At the PBE level, a (11-20)-oriented PtNiAl3 surface [P3m1] (film thickness 6.2 Å) shows a surface energy of 1.5 J m⁻².

According to PET-OMat-S+D3(BJ) (machine-learned potential), indium replacing zinc (site 5 of 6) in Zn6S5Se [P3m1] (1 out of 18) has a ΔE_sub of 1.2 eV.

According to PBEsol, a (001)-oriented Mg2ZnO3 surface [Immm] (film thickness 9.1 Å) (remark: doubtful: it includes the strain energy of another functional's geometry) has a surface energy of 2.1 J m⁻².

At the EAM (force field) level, Fe [Fm-3m] shows a mean atomic volume of 12 Å^3/atom. Experimentally, it has a volume of 11.58 Å³/atom (diffraction).

At the PET-MAD-S 1.6 (machine-learned potential) level, the (110) surface of Hg2SeTe [Pmc21] (11.6 Å film) shows a surface energy of 0.2 J m⁻².

According to rev-vdW-DF2, a free-standing 2D crystal of PbSnO2 [P4/nmm] (1L) has a cleavage energy E_cl of 0.3 J m⁻².

At the PBEsol level, the (100) surface of CoPdGe [P4/nmm] (3.6 Å film) shows a work function Φ of 4.7 eV.

At the PW91 level, PtNi3Al4 [R3] shows an electronic DOS in a window of about ±0.4 eV centered on the Fermi energy of 0.277 states/eV per atom.

According to r²SCAN+SOC, gallium replacing tin (next to 1 Ge and 3 Sn) in GeSn3 [P2/m] (with 8.33% gallium) has an electronic DOS in a window of about ±0.4 eV centered on the Fermi energy of 0.163 states/eV per atom.

According to PBE, Y2ScAlN4 [R3m] has a single-crystal elastic constant C33 of 379.3 GPa, a single-crystal elastic constant C44 of 110.3 GPa, a ν_VRH of 0.263, a longitudinal wave speed c_L in a polycrystal of 7.814 km/s, a transverse acoustic velocity v_T in polycrystalline form of 4.433 km/s and a Debye characteristic temperature from elastic data of 634.8 K.

According to optB88-vdW, HfTiCl8 [P2] has a mean atomic volume of 25 Å^3/atom.

According to r²SCAN, a neutral vacancy on the bismuth sublattice in BiTaN2S [P-6m2] (30-atom supercell) has an electronic DOS in a window of about ±0.4 eV centered on the Fermi energy of 0.295 states/eV per atom.

According to PBEsol, fluorine replacing oxygen in cuprite Cu2O (1 out of 8) has a lattice constant a of 4.262 Å, an average of the 4 shortest interatomic distances from the doping site of 1.987 Å and a relative change in volume per atom of 2.736 %.

At the PBE level, HfGeTe4 [Cmc21] (remark: doubtful: it includes the strain energy of another functional's geometry) shows a formation energy per atom of -0.4 eV per atom.

At the LDA level, a neutral interstitial oxygen atom in ZrSi5N8 [I-4] (28-atom supercell) shows a largest displacement of a host atom of 0.492 Å.

According to HSE06@PBE, a (11-20)-oriented Pb2STe surface [P3m1] (film thickness 6.5 Å) has a theoretical smallest direct gap of 0.939 eV.

According to rigid-ion Morse (force field), Ti2GeSiO8 [C2] (remark: doubtful) has a Debye characteristic temperature from elastic data of 463.3 K.

According to r²SCAN, NaCoF4 [Cmmm] has a largest on-site spin moment of 3.224 Bohr magnetons.

According to PBEsol, SrCaH4 [Pmc21] has a mean atomic volume of 13 Å^3/atom.

At the PBEsol level, Zr2N2S [C2/m] (biaxially strained by +2.4% in the (11-20) plane) shows a theoretical largest E_g near the Fermi energy of 0.512 eV and a theoretical HOMO-LUMO gap of 0.512 eV. Experimentally, Zr2N2S (P63/mmc) has an optical gap of 2.9 eV (film, nanostructure, 99 nm, ellipsometry).

At the PBEsol level, the (001) surface of SrCrO4 [P21/c] (10.3 Å film) (remark: doubtful) shows an E_vac − E_CBM of 4.9 eV.

According to HSE06@PBE, Cd2SeTe [P3m1] has a theoretical E_g of 1.0 eV.

According to PBE, Na2Bi2S3Te [Cm] has a hole eff. mass (directional harmonic avg.) of 0.726 mₑ, a Voigt–Reuss–Hill shear modulus of 19.38 GPa, a Hill Young's modulus E_H of 48.44 GPa, a ν_VRH of 0.249 and a longitudinal wave speed c_L in a polycrystal of 3.293 km/s.

According to LDA, a (11-20)-oriented AlNbN2 surface [R-3m] (film thickness 7.2 Å) has an electronic DOS in a window of about ±0.2 eV centered on the Fermi energy of 0.342 states/eV per atom.

At the PET-OMAD-S (machine-learned potential) level, Si7C [Cm] shows a mean atomic volume of 18 Å^3/atom.

According to r²SCAN, NbW2ZrSi4 [Pm] has an average distance from Nb to its 7 nearest neighbors of 2.659 Å.

According to PBE, the (100) surface of MoAs2 [C2/m] (15.8 Å film) has an electronic DOS in a window of about ±0.2 eV centered on the Fermi energy of 0.513 states/eV per atom.

According to r²SCAN, SrCo2P2 [I4/mmm] has a net magnetization of 0.2 μB per atom.

According to LDA, a (100)-oriented AuTlSe2 surface [I-4m2] (film thickness 5.5 Å) (remark: doubtful: the cells may differ in a second way, such as a distortion that only some of them made, so their differences needn't come from the stated change) has an electronic DOS in a window of about ±0.2 eV centered on the Fermi energy of 0.739 states/eV per atom.

According to LDA, a (010)-oriented Al2AsN surface [Cm] (film thickness 7.1 Å) (remark: doubtful: it includes the strain energy of another functional's geometry) has a surface energy of 0.6 J m⁻².

At the PBEsol level, Mn2Co2N [Cmmm] shows an electronic DOS in a window of about ±0.4 eV centered on the Fermi energy of 0.826 states/eV per atom, a DOS spin polarization near E_F of 17.33 % and a largest on-site spin moment of 2.073 Bohr magnetons.

According to LDA, a neutral Al vacancy (site 2 of 2) in Al4TaNb3O16 [Immm] (24-atom cell, from the pure elements) (remark: doubtful: it includes the strain energy of another functional's geometry) has an E_f of 12.6 eV.